DFT results

[r²SCAN] alpha-boron suboxide, uniaxially strained by -3% along [0001]: volume = 7.1 A^3/atom [lab value: unstrained B6O (R-3m): volume = 7.37 Å³/atom (diffraction)]
[GGA-PBE] KAgO (potassium silver oxide) (space group I4/mmm): volume = 23.1 A^3/atom [lab value: volume = 22.40 Å³/atom (diffraction)]
[GGA-PBEsol] intermetallic LuZr (space group Cm), uniaxially strained by -1.6% along [010]: volume = 24.4 A^3/atom
[GGA-PBE] ordered Hf0.5Ti0.5O2 (space group Pmn2_1), at 10 GPa: volume = 11.2 A^3/atom
[GGA-PBEsol] Pt5CoSi2Ge (space group Pm), -1% isotropic strain within the (001) plane: volume = 14.0 A^3/atom
[DFT-LDA] MoGeSi (space group I4mm), +2.4% isotropic strain within the (001) plane: volume = 14.3 A^3/atom
[r²SCAN] HgPb2Sn (space group Cm): volume = 28.7 A^3/atom
[GGA-PBEsol] ordered PbS0.5Se0.5 (space group P4/mmm), -1.2% isotropic strain within the (001) plane: volume = 26.4 A^3/atom
[PET-OMat-S (machine-learned potential)] V2Se5 (space group I4/mmm), at 6 GPa: volume = 28.8 A^3/atom
[PBEsol+D3(BJ)] InN (indium nitride): volume = 15.2 A^3/atom [lab value: volume = 15.39 Å³/atom (diffraction)]
[GGA-PBE] Ba3Al3SiGe2 (space group R32), +4.5% biaxial strain in the (0001) plane: volume = 30.3 A^3/atom
[MACE-MPA-0 (machine-learned potential)] PtCoO2 delafossite: volume = 10.9 A^3/atom
[GGA-PBE] MoSTe (space group F-43m): volume = 22.9 A^3/atom
[GGA-PBE] γ-cobalt orthosilicate: volume = 9.7 A^3/atom [lab value: Co2SiO4 (Pnma): volume = 10.56 Å³/atom (diffraction)]
[SevenNet-0 (machine-learned potential)] InGaAl2N4 (indium gallium aluminum nitride) (space group Cm), +1% isotropic strain within the (001) plane: volume = 12.4 A^3/atom
[SevenNet-l3i5 (machine-learned potential)] SrMg2Bi2 (space group P-3m1): volume = 32.9 A^3/atom
[GGA-PBEsol] Ba2SrTi3O9 (space group Cmmm), at 10 GPa: volume = 11.7 A^3/atom
[r²SCAN+rVV10] 1T-titanium diselenide: volume = 22.1 A^3/atom [lab value: volume = 21.80 Å³/atom (diffraction)]
[GGA-PBEsol] NaSbO2 (space group P4mm) (remark: doubtful): volume = 14.9 A^3/atom
[PET-OMAD-S (machine-learned potential)] Si7C (space group P-43m): volume = 17.2 A^3/atom
[r²SCAN] InP (indium phosphide): volume = 25.7 A^3/atom [lab value: volume = 25.41 Å³/atom (diffraction)]
[Tersoff (force field)] B3 zinc oxide: volume = 11.8 A^3/atom [lab value: ZnO (P63mc): volume = 11.90 Å³/atom (298 K, diffraction)]
[SevenNet-l3i5+D3(BJ) (machine-learned potential)] anatase (titanium dioxide), at 3 GPa: volume = 11.3 A^3/atom [lab value: TiO2 (I41/amd) at ambient pressure: volume = 11.17 Å³/atom (diffraction)]
[r²SCAN] cubic perovskite lead metastannate (space group Pm-3m): volume = 13.5 A^3/atom [lab value: PbSnO3 (Fd-3m): volume = 15.39 Å³/atom (diffraction)]